First-principles data

DFT (PBEsol) run on TaWNb₂ (Fm3̄m) finished: volume per atom = 17.0 Å3/atom
DFT (PBE) run on Ti₂GaC MAX phase finished: volume per atom = 13.8 Å3/atom
r2SCAN meta-GGA run on cubic ZrC finished: volume per atom = 13.0 Å3/atom [measured: volume = 12.98 Å³/atom (298 K, diffraction)]
TPSS run on ZrRuSb (F4̄3m) finished: volume per atom = 20.9 Å3/atom
DFT (PBEsol) run on AuCu3-type LuPt₃ finished: volume per atom = 16.3 Å3/atom [measured: volume = 16.33 Å³/atom (diffraction)]
GFN1-xTB (tight binding) run on CuAu-ordered InGaP2 (P-4m2) finished: volume per atom = 24.1 Å3/atom
DFT (PBE) run on rock-salt YAs finished: volume per atom = 24.8 Å3/atom [measured: volume = 24.21 Å³/atom (diffraction)]
DFT (PBE) run on LiCa (P4/mmm) finished: volume per atom = 31.3 Å3/atom